Calculated properties

Crystal & Symmetry & Case & Method & Remark & Result & measured \\
\hline
Sc$_4$Hf$_3$ZrFe$_{16}$ & R3m & - & r2SCAN & - & V/N 14.6 A^3/atom & - \\
Cs$_2$K$_2$MgIn$_2$As$_4$ & Pban & - & r2SCAN+rVV10 & - & shear modulus μ 14 GPa; E-modulus 36 GPa & - \\
Li$_2$CuN & P$\bar{3}$m1 & - & r2SCAN & - & formation energy per atom -0.34 eV/atom & - \\
Ba$_3$MoO$_6$ & P2$_1$/c & - & r2SCANh & - & formation energy per atom -2.77 eV/atom & - \\
Hf$_2$Zr$_4$Pb$_2$SnC$_4$ & R3m & - & r2SCAN & - & magnetic moment 0.00 μB/atom & - \\
Hf7Ta9N24 & R-3 & - & r2SCAN & - & magnetic moment 0.00 μB/atom & - \\
scandium aluminate & Pnma & - & r2SCAN & - & V/N 10.3 A^3/atom & volume = 9.30 Å³/atom (293 K, diffraction) \\
Sr5LaV2O7N3 & P21 & - & r2SCAN & - & formation energy per atom -2.59 eV/atom & - \\
Na$_4$MgIn$_2$GeSe$_2$S$_6$ & P2/m & - & r2SCANh & - & theoretical energy gap 1.03 eV & - \\
trigonal Ba2 Fe3 Nd1 O9 & No. 165 & - & r2SCAN+U & - & V/N 12.2 A^3/atom & - \\
Nb$_2$FeAl$_3$ & P6$_3$/mmc & - & r2SCAN & - & V/N 15.1 A^3/atom & - \\
BeZr2SiTe2 & P-4m2 & - & r2SCAN & - & bulk elastic modulus 38 GPa & - \\
Ba4SrGe3 & I4/mcm & (001) surface & PBEsol & - & surface energy per unit area 0.51 J m-2 & - \\
CaCu$_2$Sn & Fm$\bar{3}$m & - & r2SCAN & - & mass per unit volume 6.57 g/cc; cohesive energy (E$_{coh}$) 3.49 eV/atom; electronic density of states at the Fermi level N(E$_F$) 0.234 per eV per atom & - \\
Lu$_{16}$O$_{23}$ & P1 & - & DD-r2SCANH with spin-orbit coupling & - & minimum direct energy gap less the fundamental gap with the dielectric-dependent hybrid DD-r²SCANH 0.06 eV & - \\
Ag2ZnSnS4 & Pm & - & r2SCAN+rVV10 & - & mass per unit volume 5.35 g/cc; E$_{hull}$ (compound itself excluded from the hull) 76 meV per atom; cohesive energy (E$_{coh}$) 3.39 eV/atom & Ag2ZnSnS4 (pirquitasite, I-4): density = 4.822 g/cm³ (calculated from X-ray cell, X-ray diffraction) \\
Ag$_2$MgSnO$_4$(22$\bar{1}$) surface & C2/c & - & r2SCAN+rVV10 & - & surface energy per unit area 1.16 J m-2 & - \\
barium hexathiohypodiphosphate & P2$_1$/c & - & an estimate of Ce³⁺'s light (r2SCAN+U ΔSCF and a learned potential's force constants) & - & estimated Stokes shift for trivalent cerium 0.23 eV; estimated bandwidth of each component of the Ce³⁺ emission doublet at 300 K 187 meV & - \\
W$_2$Pt$_4$Cu & I4/mmm & - & r2SCAN & - & magnetic moment 0.00 μB/atom & - \\
Eu3GaO & Imma & (211) surface & r2SCAN & - & surface energy per unit area 0.86 J m-2 & - \\
KTlAl$_2$As$_4$S$_{10}$ & P1 & - & r2SCAN & - & V/N 25.7 A^3/atom & - \\
AgBi$_2$Te$_4$ & C2/m & - & RPBE & on (100) & RPBE electric double-layer capacitance 14.0 μF/cm²; PZC (RPBE) 0.49 V & - \\
nickel dicyanamide & P4$_2$/mnm & - & HSE06 & - & theoretical energy gap 4.34 eV & - \\
Ba$_2$CaCrO$_6$ & Ima2 & - & r2SCAN+U & - & mass per unit volume 4.73 g/cc; E$_{hull}$ (compound itself excluded from the hull) 51 meV per atom & - \\